Computed values

- Br6 Gd1 Na3 [P21/c, monoclinic], (111) face: r2SCAN+rVV10 surface energy 0.3 J/m^2
- Ag16HgGa8Al7Te32 [I-4]: r2SCAN+rVV10 D_calc 5.77 g/cm3, energy relative to competing phases 7 meV per atom, cohesive energy (E_coh) 3.15 eV atom⁻¹, N(EF) 0.18 per eV per atom
- C1 Ta2 Te2 [P3m1, trigonal]: vdW-DF-cx volume per atom 19 Å3/atom
- Al2 Fe3 Mn1 [Cmmm, orthorhombic], (010) face: r2SCAN surface energy 1.8 J/m^2
- Hf7 O16 Zr1 [P1, triclinic]: r2SCAN+rVV10 D_calc 9.98 g/cm3, energy relative to competing phases 14 meV per atom, cohesive energy (E_coh) 7.94 eV atom⁻¹
- N3 O1 Ti8 [C2/m, monoclinic], Zn at an interstitial site (Zn(i)): r2SCAN (remark: with the framework broken) binding energy (BE) of one additional Zn atom -2.51 eV
- Cd1 O4 Sc2 [Pnma, orthorhombic]: r2SCAN heat of formation -3.1 eV atom⁻¹
- nickelous carbonate (NiCO3) [R-3c, rhombohedral]: r2SCAN calculated band gap Eg 3.0 eV
- Y6TaO12 [R-3], neutral O vacancy: r2SCAN vacancy-induced change in total magnetic moment -2.11 μ_B
- Hg5 Se1 Te4 [R3m, rhombohedral]: r2SCAN B0 41 GPa
- La16Mo7TeO48 [Cm]: HSEsol volume per atom 16 Å3/atom
- Mg26HgSe27 [Fm-3m]: r2SCANh calculated band gap Eg 2.3 eV
- Dy1 Hg3 [P63/mmc, hexagonal]: r2SCAN shear modulus of elasticity 19 GPa, modulus of elasticity 53 GPa
- Al1 Ga14 Ni1 O24 [P1, triclinic]: HSEsol heat of formation -2.1 eV atom⁻¹
- Ca1 O32 Si8 Zn15 [P1, triclinic]: r2SCANh calculated band gap Eg 4.4 eV
- ScPdSn [P-62c]: r2SCAN heat of formation -0.9 eV atom⁻¹
- NdCu2Ge2 [I4/mmm], (103) surface: r2SCAN work function 4.0 eV
- Fe4 Ni3 [P-1, triclinic], (-211) face: r2SCAN+rVV10 work function 5.0 eV
- Al8 Ge7 O28 Sn1 [P1, triclinic]: HSE06 net magnetization 0.0 μB/atom
- Ni2 O5 P1 [I41/amd, tetragonal]: r2SCAN degree of elongation of the equilibrium particle shape 1, Wulff shape flatness 1.31, weighted surface energy of the Wulff shape 1.20 J/m^2, formation energy of a 5 nm nanoparticle -1.610 eV atom⁻¹, proportion of the equilibrium crystal habit covered by {001} faces 16.3 %
- Ca2 F8 Hf1 [C2/m, monoclinic]: r2SCAN+rVV10 volume per atom 14 Å3/atom
- As2 Co1 Mg1 O7 [P1, triclinic], (1-11) face, on: cation: r2SCAN+U NH3 adsorption energy at a metal or metalloid cation site -1.62 eV
- L12 ScIr3 [Pm-3m]: r2SCAN ΔE for the lowest-energy site swap of two unlike atoms 1.49 eV
- orthorhombic magnesium tin nitride, neutral N vacancy (V(N)): r2SCAN (remark: unsure) vacancy-induced change in total magnetic moment 0.00 μ_B
- Ge1 O32 Sn15 [Fmmm, orthorhombic], (010) face: r2SCAN surface energy 1.4 J/m^2
- Ga3 Ti2 Zr3 [P63/mcm, hexagonal], (11-20) face: r2SCAN surface energy 2.0 J/m^2
- Ag1 Bi7 Ge8 Te20 [P1, triclinic]: r2SCAN+rVV10 volume per atom 31 Å3/atom
- alpha-stannous selenide: r2SCAN r2SCAN electronic dielectric constant 14.98; vs measured: electronic permittivity = 18 (single crystal, along b, 295 K, far-infrared reflectance)
- Ca3TaN3 [Cmcm]: r2SCAN D_calc 4.77 g/cm3, energy relative to competing phases 17 meV per atom, cohesive energy (E_coh) 5.33 eV atom⁻¹
- Dy1 Sb1 Se1 Te2 [R3m, rhombohedral]: the RPA on parting layers (on PBEsol's orbitals, with r2SCAN+rVV10's spacing and relaxation) RPA interlayer binding energy 20.8 meV/Å²
- Pd6 Sb1 Sn1 [P4/mmm, tetragonal], (211) face: r2SCAN work function 4.5 eV
- Ge4 Zr5 [P41212, tetragonal]: r2SCAN mean E_vac for a set of vacancies 2.13 eV